Calculated properties

## KLaZrRuO6 (F-43m)
r2SCAN results
density of states within about 0.2 eV of the Fermi energy: 0.227 states/eV per atom
spin polarisation near the Fermi level: -100 %
highest spin magnetic moment among all atomic sites: 1.452 μB

## O4 Sc1 Ta1 (Cmmm, no. 65), -2.4% biaxial strain in the (001) plane
PBE results
maximum distance from O to its first-shell neighbors: 2.120 Å
lattice strain Δd/d$_0$ of the (001) planes: 1.494 %

## Y2Ni2SiTe (R3m), -3% biaxial strain in the (0001) plane, other dimensions held
PET-MAD-S 1.6 (machine-learned potential) results
total energy per atom referenced to zero strain: 24.91 meV per atom
average of the two in-plane principal stresses (tension taken as positive): -7.191 GPa

## Sc2YN3 (P-3m1)
PBEsol results
V/N: 12 Å³/atom

## Ge1 Ni4 Si3 (Pm, no. 6)
PW91 results
density of states within about 0.2 eV of the Fermi energy: 0.310 states/eV per atom

## B1 AlN, -1% biaxial strain in the (001) plane
PET-MAD-S 1.6+D3(BJ) (machine-learned potential) results
wavenumber of the lowest-lying optical phonon at the Brillouin zone centre (negative if imaginary): 429.0 cm^-1

## Co1 Si1 (Pmmn, no. 59)
PBE results
total density of states (TDOS) at E$_F$: 0.698 states/eV per atom
average electron speed at the Fermi level: 2.705 10⁵ m/s
spin polarisation near the Fermi level: 20.32 %
highest spin magnetic moment among all atomic sites: 0.367 μB

## HMnO2 (P21/c), +3% uniaxial strain along [100], other dimensions held
PET-OMat-S (machine-learned potential) results
total energy per atom referenced to zero strain: 4.350 meV per atom
uniaxial stress σ (positive in tension): 5.179 GPa

## Cd1 Cs2 O6 S1 Se1 (R3m, no. 160)
r2SCAN results
m$_e$*: 0.66 m0

## K2TaNbO6 (Fm-3m)
PBE results
cell length a: 8.051 Å
crystallographic density D$_x$: 5.702 g/cc
mean distance to the closest neighbouring atom: 2.179 Å

## Fe1 Mn1 Ni6 (P4/mmm, no. 123), +0.8% uniaxial strain along [001]
MEAM (force field) results
V/N: 11 Å³/atom

## NbW3S8 (Pmm2), +3.6% biaxial strain in the (010) plane
GFN1-xTB (tight binding) results
density of states within about 0.4 eV of the Fermi energy: 0.329 states/eV per atom
total energy per atom referenced to zero strain: 27.08 meV per atom
average of the two in-plane principal stresses (tension taken as positive): 6.527 GPa

## S2 W1, freestanding sheet, +0.8% biaxial strain in its plane
HSE06@PBE results
conduction band minimum below the vacuum level: 3.8 eV

## Hf3 Pt1 Si4 (Pm, no. 6), on the lattice of Ti3PtSi4
PBEsol results
density of states within about 0.2 eV of the Fermi energy: 0.398 states/eV per atom

## Cd1 Y1 (Pm$\bar{3}$m, no. 221)
PBEsol results
crystallographic density D$_x$: 6.648 g/cc
mean distance to the closest neighbouring atom: 3.196 Å
cell length a: 3.691 Å
average of the 8 shortest interatomic distances from the Y site: 3.196 Å
experimental value: a = 3.719 Å (CsCl type, 298 K)

## H8 Nb1 Sb1 (C2/m, no. 12)
PBE results
remark: doubtful: it includes the strain energy of another functional's geometry
formation energy: 0.5 eV atom⁻¹

## Hf1 O8 Si2 Sn1 (Immm, no. 71)
PBEsol results
V/N: 10 Å³/atom

## Ni1 Pd2 Pt1 Si4 (Pm, no. 6), -0.75% biaxial strain in the (001) plane
SevenNet-l3i5 (machine-learned potential) results
V/N: 14 Å³/atom

## Mn1 O6 Pb2 Ti1 (P4/mmm, no. 123)
HSE06 results
net magnetization: 0.3 μ_B/atom

## ZrTa3Si4 (Pmm2)
PBE results
crystallographic density D$_x$: 9.321 g/cc
mean distance to the closest neighbouring atom: 2.661 Å
cell length a: 3.431 Å
unit cell dimension b: 7.907 Å
c-axis lattice parameter: 4.902 Å
average first-shell bond length around the Ta site: 2.880 Å

## Ge4 Ni9 Tb1 (I4/mcm, no. 140)
PBE results
V/N: 13 Å³/atom

## H3 Mg1 Tl1 (Pm$\bar{3}$m, no. 221), +3% biaxial strain in the (110) plane
HSE06@PBE results
calculated E$_{gap}$: 1.4 eV

## Cu1 Mg7 O8 (P2/m, no. 10)
r2SCAN+rVV10 results
highest spin magnetic moment among all atomic sites: 0.664 μB

## CoNiO4, sheet
WC results
net magnetization: 0.2 μ_B/atom

## alpha-GeSe, -1% biaxial strain in the (100) plane
HSE06@PBE results
calculated E$_{gap}$: 1.1 eV
experimental value: unstrained GeSe (Pnma): band gap 1.0 eV (single crystal, optical absorption)

## Ag1 F3 In2 (P$\bar{3}$m1, no. 164)
PBEsol results
V/N: 17 Å³/atom

## MoSiC2 (P3m1), P3m1 order with 38% unlike pairs
PBEsol results
remark: doubtful: it includes the strain energy of another functional's geometry
relative energy taking the P3m1 atomic ordering with 25% unlike-species pairs as zero: 64.60 meV per atom

## Nb1 Sb1 Te4, freestanding sheet, +3% uniaxial strain in its plane, at right angles to a shortest lattice vector, other dimensions held
PBEsol results
E$_{vac}$ − E$_F$: 4.5 eV

## PdCuSn8 (C222), +2.4% uniaxial strain along [100]
r2SCAN+rVV10 results
density of states within about 0.2 eV of the Fermi energy: 0.389 states/eV per atom

## Ge1 Si3 (P3m1, no. 156)
PET-OMAD-S (machine-learned potential) results
V/N: 21 Å³/atom

## Ni3 Ru1 Si4 (Pm, no. 6)
PET-OMat-S (machine-learned potential) results
formation energy: -0.5 eV atom⁻¹

## α-quartz SiO2 (P3121), -1% biaxial strain in the (0001) plane
rev-vdW-DF2 results
V/N: 12 Å³/atom
experimental value: unstrained SiO2 (P3121): volume 12.58 Å³/atom (diffraction)